At the HSE level, YTaO4 (yttrium tantalum oxide) (space group I41/amd) shows a computed smallest direct gap of 6.024 eV. In the lab, YTaO4 (C2/c) shows a band gap of 5.0 eV (transmittance).
At the GGA-PBEsol level, RbCaSbCl6 (space group P312) shows a computed smallest direct gap of 3.531 eV.
At the HSE06@PBE level, InCl (indium chloride) (space group Cmcm) shows a computed smallest direct gap of 1.554 eV.
According to HSE, KVCl6 (potassium vanadium chloride) (space group F-43m) has a computed smallest direct gap of 2.005 eV.
According to HISS, AuGaSiSe4 (space group I-4) has a computed smallest direct gap of 2.527 eV.
At the GGA-PBEsol level, Al2PAs (space group P-4m2) (uniaxial [001] strain of +2.4%) shows a computed smallest direct gap of 1.398 eV.
According to HSE, In2GaSb3 (indium gallium antimonide) (space group I-4m2) has a computed smallest direct gap of 0.256 eV.
At the revM06 level, InGa2AlP4 (indium gallium aluminum phosphide) (space group P-4m2) (under biaxial strain of +0.5% in the (001) plane) shows a computed smallest direct gap of 3.373 eV.
At the DFT-LDA level, C2F6S (space group P21/m) (at 2 GPa) shows a computed smallest direct gap of 4.536 eV.
According to HSE, Sc2GaN3 (scandium gallium nitride) (space group I4/mmm) (pressure: 9 GPa) has a computed smallest direct gap of 1.500 eV.
At the LMBJ level, wurtzite CdO (space group P63mc) shows a computed smallest direct gap of 1.768 eV. Experiment gives CdO (Fm-3m) a smallest direct gap of 2.22 eV (polycrystal, optical, degenerate n-type, annealed at 800 C, Burstein shifted, photocurrent spectroscopy).
At the GW (G0W0 from r2SCAN) level, BaYSe2F (space group P4/mmm) (under biaxial strain of -3% in the (001) plane) shows a computed smallest direct gap of 3.270 eV.